First-principles data

* ordered Ge0.9Si0.1 [#160], +1.2% (0001) biaxial strain: LDA energy relative to the unstrained cell 3.233 meV/atom, mean in-plane stress, positive in tension 2.034 GPa
* Al2PAs [R3m], -0.75% uniaxial strain along [11-20]: PBE+D4 volume 21.4 Å³/atom
* HgMnSTe [#123], at 1.5 GPa: PBE density of states within about 0.2 eV of the Fermi level 0.304 states/eV per atom, spin polarisation near the Fermi level 37.63 %, largest spin moment on one atom 4.377 μB
* ordered W0.8Mo0.2N [#187]: LAK volume 10.4 Å³/atom
* orthorhombic perovskite SrZrO3 [#62]: PBE0@PBE calculated smallest direct gap 6.408 eV
* AsF5 [#87]: HSE06@PBE calculated band gap 5.77 eV
* ScGa3O6 [#8]: mBJ calculated band gap 4.89 eV
* K2HgO2 [#139]: PBEsol volume 21.1 Å³/atom; vs measured: volume 21.42 Å³/atom (diffraction)
* W6C5 [#12]: r2SCAN volume 11.0 Å³/atom
* Mo4CoPtNi2 [#123]: MACE-MPA-0 (machine-learned potential) lowest optical phonon at the zone centre (negative if imaginary) 86.24 cm⁻¹
* CsSnBrI2 perovskite [#123], +0.75% (001) biaxial strain: rev-vdW-DF2 volume 47.0 Å³/atom
* ZrTa3Nb4N8 [#156], -0.75% (0001) biaxial strain: PBE density of states within about 0.4 eV of the Fermi level 0.232 states/eV per atom, energy relative to the unstrained cell 2.852 meV/atom, mean in-plane stress, positive in tension -5.410 GPa
* Ga3AlP2As2 [Cm], +1.5% uniaxial strain along [001]: GW (G0W0 from PBE) calculated smallest direct gap 1.706 eV
* TaPbS2 [#194]: PBEsol (remark: doubtful) density of states within about 0.2 eV of the Fermi level 0.334 states/eV per atom
* YGaAl2N4 [#111], ε_[001] = +1%, uniaxial: PBEsol mean electron effective mass 0.23 m_e
* cubic PbZrO3 [Pm-3m]: PBE density 7.835 g/cm³, mean distance to the nearest neighbour 2.267 Å, lattice constant a 4.187 Å, mean distance from the Pb site to its 12 nearest neighbours 2.961 Å; vs measured: density 7.9826 g/cm³ (cubic perovskite, 520 K, X-ray density from lattice constant), a = 4.16 Å (cubic perovskite, paraelectric, 523 K)
* beta-InSe [P63/mmc], +1.5% biaxial strain in the (0001) plane, other dimensions held: MACE-MPA-0+D3(BJ) (machine-learned potential) (remark: without LO-TO splitting) highest zone-center phonon frequency 215 cm-1; vs measured: unstrained InSe (P63/mmc): highest zone-centre phonon 227 cm⁻¹ (micro-Raman at room temperature)
* CsRbSnI6 [#216], ε_[111] = +0.75%, uniaxial: PET-OMAD-S+D3(BJ) (machine-learned potential) energy relative to the unstrained cell 0.205 meV/atom, uniaxial stress, positive in tension 0.223 GPa
* B3N2As [#156]: r2SCAN density of states within about 0.2 eV of the Fermi level 0.073 states/eV per atom
* GeSi2O6 [#5]: r2SCAN volume 12.9 Å³/atom
* TaC [#194]: SCAN density of states within about 0.2 eV of the Fermi level 0.393 states/eV per atom
* HfSnS4 [#164], ε_[11-20] = -0.5%, uniaxial: HSE06@PBE calculated smallest direct gap 2.510 eV
* Pb2SnHfO6 [#160], ε_[11-20] = -4.5%, uniaxial: PBE energy relative to the unstrained cell 17.94 meV/atom, uniaxial stress, positive in tension -8.641 GPa
* Zr3Ge3N8 [C2]: PET-MAD-S 1.6 (machine-learned potential) (remark: without LO-TO splitting) highest zone-center phonon frequency 855 cm-1